DFT results

Experiment gives TiO2 (anatase, I41/amd) a smallest direct gap of 3.98 eV (experiment quoted from earlier work). When fluorite TiO2 (Fm-3m) is calculated with PBEsol, the computed smallest direct gap is 1.819 eV.